Simulation summary

GGA-PBE gives HfGe2O6 (P-31m) a calculated density of 7.24 g/cm3, a decomposition energy ΔE_d (compound minus competing phases) of 21 meV atom⁻¹ and a cohesive energy of 5.82 eV per atom.
r²SCAN predicts that RbLi6IrO6 (R-3m) (remark: the magnetic order is undecided) has a net magnetization of 0.14 μ_B/atom.
r²SCAN gives WThLu2O8 (I-4, no. 82) a ΔE_f of -3.43 eV per atom.
HSEsol gives InCuRb2Br6 (I4/m, no. 87) a net magnetization of 0.00 μ_B/atom.
the learned potential PET-MAD, at its own relaxed structure and not DFT's predicts that Zn4SiB2S9 (P1) has a MLIP-relaxed volume of 18.04 A^3/atom, a formation energy ΔE_f with structures relaxed and evaluated by a machine-learned interatomic potential of -0.721 eV per atom and a formation energy with respect to competing phases, with relaxations and energies from the same ML interatomic potential of 76 meV atom⁻¹.
r²SCAN gives ReF4 (P-1, no. 2) a mean atomic volume of 14.8 A^3/atom.
r²SCAN+rVV10 gives YPbCl5 (P2_1/c, no. 14) a mean atomic volume of 25.0 A^3/atom.
HSEsol gives TaSnS2 (P6_3/mmc, no. 194) a ΔE_f of -0.99 eV per atom.
r²SCAN+rVV10 predicts that Cs2LiSbS4 (I-42m) has a theoretical band-gap energy of 2.70 eV.
r²SCAN+U predicts that V2MnO7 (P-1, no. 2) has a calculated density of 2.83 g/cm3 and a decomposition energy ΔE_d (compound minus competing phases) of 34 meV atom⁻¹.
r²SCAN+rVV10 gives Rb2CrI4 (P21/c) a ΔE_f of -1.20 eV per atom.
r²SCAN predicts that TaNaCs2S4 (P2_1/m, no. 11) has a net magnetization of 0.00 μ_B/atom.
HSE06 predicts that VHgAg3O4 (P1, no. 1) has a theoretical band-gap energy of 2.13 eV.
r²SCAN predicts that SrO (P6_3/mmc, no. 194) has a mean atomic volume of 16.9 A^3/atom. Measurements on SrO (Fm-3m) find a volume of 14.99 Å³/atom (diffraction).
r²SCAN predicts that Tl3Fe3O9B2 (P321, no. 150) has a calculated density of 6.72 g/cm3, a decomposition energy ΔE_d (compound minus competing phases) of 96 meV atom⁻¹ and a cohesive energy of 5.07 eV per atom.
GGA-PBE gives LiVTe2 (P-3m1) a calculated density of 5.59 g/cm3, a decomposition energy ΔE_d (compound minus competing phases) of 35 meV atom⁻¹, a cohesive energy of 3.52 eV per atom and a Fermi-level density of states of 1.03 per eV per atom.
r²SCAN gives FeO2H (P2_13, no. 198) a mean atomic volume of 7.8 A^3/atom. When FeO2H (Cmc21) is measured, the volume is 9.31 Å³/atom (diffraction).
HSE06 predicts that ZnPb2F6 (P2_1/c, no. 14) has a theoretical band-gap energy of 5.89 eV.
an optimally tuned hybrid (PBE-based) gives Hg3C2H2 (I213) a tuned short-range Fock exchange fraction α of 29.9 % and a quadratic spread of the Wannier function used to tune the functional of 3.71 Å².
HSE06 predicts that Sr2NiTeO6 (P21/c) has a theoretical band-gap energy of 3.73 eV. In experiments on Sr2NiTeO6 (C2/m), the band gap is 3.71 eV (powder, 298 K, diffuse reflectance).
r²SCAN+U predicts that FeMoO5P (Imma, no. 74) has a net magnetization of 0.00 μ_B/atom.
r²SCAN+rVV10 gives TaTi2CuS6 (P-31m, no. 162) a calculated density of 5.05 g/cm3, a decomposition energy ΔE_d (compound minus competing phases) of 58 meV atom⁻¹, a cohesive energy of 5.34 eV per atom and a Fermi-level density of states of 0.47 per eV per atom.
r²SCAN+U predicts that U5Ce2O13 (R-3m, no. 166) has a ΔE_f of -3.70 eV per atom.
r²SCAN+rVV10 gives AgRbGe2S5 (P222_1, no. 17) a net magnetization of 0.00 μ_B/atom.